DFT results

Calculations on Cu2In2S3Se (space group C2) with SevenNet-l3i5 (machine-learned potential) (remark: without LO-TO splitting) yield a highest-frequency Γ mode without LO–TO splitting of 294 1/cm.

With DFT (PBE), we obtain for EuSnN2 (space group P3m1) ((0001) in-plane biaxial strain of +1.6%, no out-of-plane cell relaxation) a magnetic moment of 1.65 μ_B/atom.

With DFT-LDA, we obtain for MgZnF4 (space group Cmmm) a min. optical phonon freq. at Γ (imag. as negative) of -53.84 1/cm.

Calculations on WMo3Se2Te6 (space group Imm2) (+0.75% shear, axes [001] and [100]) with PBE0 (remark: doubtful: the k-points may have missed a band edge, or a crossing of bands) yield a calculated electronic band gap of 1.70 eV.

With DFT (PBE), we obtain for Sr2PbRuO6 (space group I4/m) a V/N of 14.5 A^3/atom.

With rev-vdW-DF2, we obtain for CoBN2 (space group P-3m1) (at 8 GPa) a unit cell dimension a of 2.570 Å, a lattice constant c of 12.04 Å, a density of 4.715 g/cc, a mean nearest-neighbour distance of 1.609 Å and a mean bond length between the Co site and its 3 nearest neighbours of 1.735 Å.

With GLLB-SC, we obtain for SiC (space group P3m1) (-1.2% biaxial strain in the (10-10) plane) a calculated electronic band gap of 2.90 eV. Measurements on unstrained SiC (hexagonal, c = 1.5117 nm, P63mc) find a band gap of 2.86 eV (300 K).

With HSE06@PBE, we obtain for BeCd3S2Se2 (space group P3m1) a calculated electronic band gap of 1.81 eV.

Calculations on Ir2Ni2SiGe (space group P3m1) (at 2.5 GPa) with DFT (PBEsol) yield a density of electronic states g(E) within roughly 0.2 eV on either side of the Fermi level of 0.599 states/eV per atom.

Calculations on ZrTi3Ge4Si4 (space group C2) (uniaxially strained by +1% along [001], zero transverse strain) with DFT (PBEsol) yield a density of electronic states g(E) within roughly 0.4 eV on either side of the Fermi level of 0.368 states/eV per atom, an energy relative to the unstrained structure of 1.673 meV/atom and a stress along the uniaxial loading direction (positive for tension) of 3.499 GPa.

Calculations on RuPtPdNi (space group Pmmm) with PET-OMat-S (machine-learned potential) (remark: without LO-TO splitting) yield a highest-frequency Γ mode without LO–TO splitting of 216 1/cm.

With RPBE, we obtain for α-cristobalite SiO2 (uniaxially strained by +2% along [110], zero transverse strain) a calculated lowest direct band-gap energy E_dir of 5.740 eV. As measured, unstrained SiO2 (P42/mnm) has an optical gap of 8.75 eV (single crystal, 290 K, optical absorption threshold).